We ran PBE on TiVPb3 (space group Cmce) and found that its cell volume per atom is 22.6 Å³/atom. When Hf2ZrCN2 (space group C2) (Imm2 ordering) is calculated with PET-OMAD-S (machine-learned potential), the cell volume per atom is 11.8 Å³/atom. We ran CHGNet 0.3.0 (machine-learned potential) on ordered Co2Si0.25Ge0.75 (space group P-6m2) (at 2.5 GPa) and found that its cell volume per atom is 11.2 Å³/atom. When YSc3Al2N6 (space group Cm) is calculated with PET-MAD-S 1.6 (machine-learned potential), the cell volume per atom is 11.4 Å³/atom. When hR3-calcium disilicide is calculated with r²SCAN, the cell volume per atom is 22.4 Å³/atom. When CaSi2 (P-3m1) is measured, the volume is 22.25 Å³/atom (diffraction). We ran r²SCAN on wurtzite aluminum nitride (space group P63mc) and found that its cell volume per atom is 10.4 Å³/atom. Measurements on it find a volume of 10.43 Å³/atom (diffraction). When Sr2TiMnO6 (space group Fm-3m) is calculated with LDA, the cell volume per atom is 10.9 Å³/atom. We ran PBE on In2GeSiO7 (space group Cm) and found that its cell volume per atom is 12.9 Å³/atom. We ran PBE+D3(BJ) on ReSTe (space group P63mc) and found that its cell volume per atom is 19.8 Å³/atom. Experimentally, ReSTe (F-43m) has a volume of 21.11 Å³/atom (296 K, diffraction). We ran PET-OMat-S (machine-learned potential) on Nb5N6 (space group P63/mcm) (+1.5% biaxial strain in the (11-20) plane) and found that its cell volume per atom is 11.6 Å³/atom. Experiment gives unstrained Nb5N6 (P63/mcm) a volume of 11.02 Å³/atom (diffraction). When AlYO3 (space group P3m1) (-1% biaxial strain parallel to (0001)) is calculated with PBEsol, the cell volume per atom is 11.8 Å³/atom. Experiment gives unstrained AlYO3 (P63/mmc) a volume of 12.34 Å³/atom (diffraction). We ran LDA on FeBr3 (space group R-3) (remark: not the ground state) and found that its cell volume per atom is 25.1 Å³/atom. We ran PBEsol on R8 Ge (space group R-3) and found that its cell volume per atom is 20.5 Å³/atom. In experiments on Ge (Fd-3m), the volume is 22.63 Å³/atom (diffraction). We ran PBE on Y2GeSiO7 (space group Cm) ([001] axis strained uniaxially by +0.75%) and found that its cell volume per atom is 13.9 Å³/atom. When Ni3Au3Sn2 (space group Pm) (+1% biaxial strain in the (001) plane) is calculated with PBEsol, the cell volume per atom is 15.5 Å³/atom. We ran WC on Ni6SbSe2 (space group I4mm) and found that its cell volume per atom is 14.0 Å³/atom. We ran PBEsol on fluorite hafnium dioxide and found that its cell volume per atom is 10.7 Å³/atom. Experiment gives it a volume of 11.15 Å³/atom (diffraction). We ran LDA on Bi4GeTe7 (space group P-3m1) and found that its cell volume per atom is 31.8 Å³/atom. When AgS (space group F-43m) is calculated with PET-OMat-S (machine-learned potential), the cell volume per atom is 23.1 Å³/atom. We ran PBE on VZr3N4 (space group Cmmm) and found that its cell volume per atom is 11.5 Å³/atom. We ran r²SCAN on InCu3O2 (space group Pmma) and found that its cell volume per atom is 15.4 Å³/atom. When HfTa3Si4 (space group Pm) is calculated with MACE-MPA-0 (machine-learned potential), the cell volume per atom is 15.6 Å³/atom. When hcp copper is calculated with GFN1-xTB (tight binding), the cell volume per atom is 14.0 Å³/atom. In the lab, Cu (Fm-3m) shows a volume of 11.49 Å³/atom (180 K, diffraction). When osbornite (titanium mononitride) (+0.8% biaxial strain parallel to (111)) is calculated with PBE, the cell volume per atom is 9.7 Å³/atom. When unstrained TiN (Fm-3m) is measured, the volume is 9.49 Å³/atom (diffraction).